{"formula": "W3TaSe8", "sg": "Imm2, orthorhombic", "xc": "LDA", "ΔH_f [eV/atom]": -0.59}
{"formula": "Pb2ZrBa3O9", "sg": "P-3m1, trigonal", "xc": "PBEsol", "calculated density [g/cm³]": 7.651, "⟨d_NN⟩ [Å]": 2.282, "unit-cell parameter a [Å]": 6.010, "lattice parameter c [Å]": 7.365, "mean bond length between the Pb site and its 6 nearest neighbours [Å]": 2.151}
{"formula": "WMo2ReS8", "sg": "P3m1", "xc": "PBE", "remark": "doubtful: it includes the strain energy of another functional's geometry", "ΔH_f [eV/atom]": -0.72}
{"formula": "high quartz (silicon(IV) oxide)", "case": "+1.5% (0001) biaxial strain, out-of-plane dimension fixed", "xc": "PBE0@PBE", "computed direct gap E_g,dir [eV]": 8.315, "experiment": "unstrained SiO2 (P42/mnm): optical gap = 8.75 eV (single crystal, 290 K, optical absorption threshold)"}
{"formula": "AlGa3Zn2O8", "sg": "R-3m, rhombohedral", "case": "+0.75% (0001) biaxial strain", "xc": "PBEsol", "unit-cell parameter a [Å]": 5.922, "lattice parameter c [Å]": 14.21, "calculated density [g/cm³]": 5.713, "⟨d_NN⟩ [Å]": 1.956, "shortest bond length from Zn to its first coordination sphere [Å]": 1.964, "longest Zn–neighbour distance in the first coordination sphere [Å]": 1.983}
{"formula": "WTaN2", "sg": "P-6m2, hexagonal", "xc": "revTPSS", "ΔH_f [eV/atom]": -0.62}
{"formula": "H2TaNbO6", "sg": "R32, rhombohedral", "xc": "PBE", "electron effective mass m* [m_0]": 0.55}
{"formula": "TaZrSi4", "sg": "Amm2, orthorhombic", "xc": "PBEsol", "DOS within ~0.2 eV of E_F [states/eV per atom]": 0.445}
{"formula": "TaTiSe4", "sg": "P-3m1, trigonal", "xc": "rVV10", "remark": "doubtful: it includes the strain energy of another functional's geometry", "ΔH_f [eV/atom]": -0.89}
{"formula": "HgCdSSe", "sg": "R3m, rhombohedral", "xc": "SCAN", "V/N [Å3/atom]": 27.1}
{"formula": "Ti4HfN5", "sg": "Immm, orthorhombic", "case": "pressurized to 2 GPa", "xc": "optB88-vdW", "DOS within ~0.2 eV of E_F [states/eV per atom]": 0.423}
{"formula": "CrPdO2", "sg": "C2/m, monoclinic", "case": "+3% [010] uniaxial strain", "xc": "WC", "DOS within ~0.4 eV of E_F [states/eV per atom]": 0.270, "maximum spin magnetic moment on a single atom [Bohr magnetons]": 2.271, "experiment": "unstrained CrPdO2 (delafossite, R-3m): ordered moment = 2.2 μB (single crystal, for Cr, 2 K, single-crystal neutron diffraction)"}
{"formula": "PbSnF4", "sg": "C2221", "case": "+2% biaxial strain in the (010) plane", "xc": "r²SCAN", "computed electronic band gap [eV]": 3.63, "experiment": "unstrained PbSnF4 (fluorite, Fm-3m): band gap = 3.5 eV (quenched to room temperature)"}
{"formula": "MoWS2Se2", "sg": "Pm, monoclinic", "case": "-1% (001) biaxial strain", "xc": "rev-vdW-DF2", "hole effective mass (harmonic mean over directions) [m_0]": 0.841}
{"formula": "Pb3SrBa2O9", "sg": "Pm, monoclinic", "xc": "MACE-MPA-0 (machine-learned potential)", "K_0 [GPa]": 91}
{"formula": "SnGe3Se2S2", "sg": "Pm", "case": "+3% biaxial strain in the (001) plane, other dimensions held", "xc": "rev-vdW-DF2", "⟨d_NN⟩ [Å]": 2.520, "shortest bond length from Se to its first coordination sphere [Å]": 2.631, "longest Se–neighbour distance in the first coordination sphere [Å]": 3.394}